Simulation summary

* HgCdCl4 (C2/m): PBE+D3(BJ) harmonic mean of the directional hole effective masses 1.284 m_e, VRH shear modulus G 7.09 GPa, Young's modulus E in the Hill approximation 19.03 GPa
* ZrO2 (P42/nmc), +3.6% biaxial strain in the (001) plane, other dimensions held: PET-OMAD-S (machine-learned potential) minimum optical phonon frequency ω_min at the Γ point (imaginary modes negative) -27.72 cm^-1
* TaGe2 (I4/mmm), on the lattice of WGe2: DFT-PBE (remark: doubtful: differences from other cells or methods may come from unequal k-meshes, smearings or other settings; without LO-TO splitting) highest Γ-point phonon frequency 251 cm^-1
* Ru3Ta3Nb2 (R-3m), at 12 GPa: BLYP electronic DOS in a window of about ±0.2 eV centered on the Fermi energy 1.035 states/eV per atom
* Sn2SSe2Te (P3m1), at 8 GPa: PBE+D3(BJ) (remark: doubtful: the k-mesh, or the interpolation on it, may be too coarse) volume per atom 22.1 Å³ per atom
* Hf2Pb3S7 (I4/mmm): DFT (LDA) CBM effective mass 0.26 m_e
* Li2Cr2TeO6 (C2/m): DFT-r2SCAN maximum atom-resolved spin moment 3.650 μ_B
* TlNbC2 (P63mc): HSE06@PBE computed minimum direct band gap 0.933 eV
* HfTiPtSe6 (P3m1): AM05 (remark: doubtful: it includes the strain energy of another functional's geometry) formation enthalpy -0.92 eV per atom
* Fe2SO4 (P2_1/c): DFT-r2SCAN maximum atom-resolved spin moment 3.630 μ_B
* Ti2SrB2O7 (R32): DFT-PBEsol maximum atom-resolved spin moment 0.874 μ_B
* Fe3SrGe (P4/nmm): DFT-PBE maximum atom-resolved spin moment 2.220 μ_B
* WAsBr (P-6m2), at 6 GPa: optB88-vdW electronic DOS in a window of about ±0.2 eV centered on the Fermi energy 0.710 states/eV per atom
* AlSb, -3% uniaxial strain along [001]: DFT-PBE average electronic part of the relative permittivity 11.71; vs experiment: unstrained AlSb (zincblende, F-43m): electronic permittivity = 9.88 (300 K)
* ZnSnSe2 (R-3m): DFT-r2SCAN a-axis length 4.002 Å, c-axis length 19.77 Å, calculated density 6.214 g/cm³, average nearest-neighbor distance 2.778 Å
* Ta2O5 (C2/m), +2% biaxial strain in the (100) plane: DFT-PBE volume per atom 19.1 Å³ per atom; vs experiment: unstrained Ta2O5 (Pmmm): volume = 12.73 Å³/atom (diffraction)